DFT (PBEsol) run on orthorhombic Y2Re2AlSb (Amm2) finished: density = 9.454 g/cm³, mean distance to the nearest neighbour = 2.716 Å, lattice constant a = 5.635 Å, lattice constant b = 4.183 Å, lattice constant c = 10.42 Å, mean distance from the Re site to its 5 nearest neighbours = 2.641 Å
PBE+SOC run on NiAs-type BaO (P63/mmc), -0.5% biaxial strain in the (0001) plane finished: energy relative to the unstrained cell = 0.528 meV/atom, mean in-plane stress, positive in tension = -0.820 GPa
DFT-LDA run on rhombohedral Ba2LaTaO6 (R-3) finished: calculated band gap = 3.60 eV
DFT (PBE) run on trigonal AlNO4 (P3_121) (remark: doubtful) finished: hole mass (harmonic mean over directions) = 6.400 m_e
HSE06 hybrid DFT run on NiCl2, two-dimensional crystal finished: ionization potential = 7.97 eV
MACE-MPA-0 (machine-learned potential) run on cubic NbWCo4 (F-43m), -1.5% uniaxial strain along [110] finished: volume = 12.3 Å³ per atom
r2SCAN meta-GGA run on L12 ScPd3 (Pm-3m) finished: bulk modulus = 161 GPa
DFT (PBEsol) run on cubic LiIn3 (Pm-3m) (remark: without LO-TO splitting) finished: highest zone-center phonon frequency = 258 cm⁻¹
DFT (PBE) run on orthorhombic NiAuSn8 (C222), +2% biaxial strain in the (001) plane, other dimensions held finished: calculated band gap = 0.00 eV
PW91 run on fluorite-type CoSi2 (Fm-3m), at 6 GPa finished: volume = 12.5 Å³ per atom [lab value: CoSi2 (Fm-3m) at ambient pressure: volume 12.87 Å³/atom (diffraction)]
HSE06 hybrid DFT run on Na3As-type Na3Sb, -1.5% biaxial strain in the (0001) plane finished: calculated band gap = 1.10 eV [lab value: Na3Sb (hexagonal, Na3As type, P63/mmc): band gap 1.1 eV (n-type)]
DFT (PBEsol) run on Hf3ZrCN3 (R3m), -1% uniaxial strain along [0001] finished: calculated band gap = 0.00 eV
SevenNet-l3i5 (machine-learned potential) run on tetragonal TiAlP2 (P-4m2) finished: formation energy = -0.60 eV per atom
PET-OMat-S (machine-learned potential) run on tetragonal BaYMn2O5 (P4/mmm) (remark: not the ground state; without LO-TO splitting) finished: highest zone-center phonon frequency = 532 cm⁻¹
r2SCAN meta-GGA run on tetragonal LaTiO2Se (P4/mmm) finished: formation energy = -2.57 eV per atom
DFT (PBE) run on CdZnTe2 (R3m), +2% biaxial strain in the (0001) plane, other dimensions held finished: mean distance to the nearest neighbour = 2.756 Å, shortest distance from Zn to its first shell of neighbours = 2.693 Å, longest distance from Zn to its first shell of neighbours = 2.781 Å